{"formula": "CrAl2N3", "sg": "Pmmn", "case": "lattice fixed to that of TiAl2N3", "xc": "PBEsol", "largest local spin magnetic moment μ_spin [μ_B]": 2.434}
{"formula": "Bi2RuFeO6", "sg": "R3", "xc": "PET-OMat-S (machine-learned potential)", "softest optical mode frequency at q = 0 (negative if unstable) [cm-1]": 83.96}
{"formula": "ReSSe", "sg": "R3m", "xc": "LDA", "remark": "doubtful: it includes the strain energy of another functional's geometry", "ΔEf [eV/atom]": -0.29}
{"formula": "CdZn3S3Se", "sg": "Pm", "case": "+0.5% (001) biaxial strain", "xc": "PBEsol", "strain energy Es [meV/atom]": 0.291, "mean in-plane stress (negative in compression) [GPa]": 0.572}
{"formula": "Mg", "sg": "Im-3m", "xc": "PBE+D3", "calculated bandgap energy [eV]": 0.00, "experimental value": "Mg (phase not stated): band gap = 0 eV (a metal, no gap)"}
{"formula": "rhombohedral barium titanate", "sg": "R3m", "xc": "r2SCAN", "cell volume per atom [Å³ per atom]": 13.0, "experimental value": "volume = 12.84 Å³/atom (diffraction)"}
{"formula": "bcc chromium", "xc": "PBE", "remark": "doubtful", "cell volume per atom [Å³ per atom]": 11.6, "experimental value": "volume = 11.99 Å³/atom (diffraction)"}
{"formula": "MgCdZn2O4", "sg": "R3m", "xc": "PBE", "electron effective mass m* [mₑ]": 0.16}
{"formula": "Mn6Ga2CN", "sg": "P4/mmm", "case": "-1.5% uniaxial strain along [001]", "xc": "rSCAN", "total magnetic moment per atom [μB per atom]": 1.70}
{"formula": "InGaP2", "sg": "P3m1", "case": "+3% (0001) biaxial strain", "xc": "GFN1-xTB (tight binding)", "remark": "without LO-TO splitting", "top zone-centre optical mode [cm-1]": 356, "experimental value": "unstrained InGaP2 (alloy, F-43m): highest zone-centre phonon = 372 cm⁻¹ (infrared transmission)"}
{"formula": "SrCaSn2O6", "sg": "Fm-3m", "xc": "MACE-MPA-0 (machine-learned potential)", "remark": "without LO-TO splitting", "top zone-centre optical mode [cm-1]": 799}
{"formula": "CuNbWO6", "sg": "R3", "xc": "SevenNet-0 (machine-learned potential)", "elastic modulus C11 [GPa]": 137.3, "elastic modulus C12 [GPa]": 117.5, "elastic modulus C13 [GPa]": 76.20, "elastic modulus C33 [GPa]": 173.8, "elastic modulus C44 [GPa]": -5.74}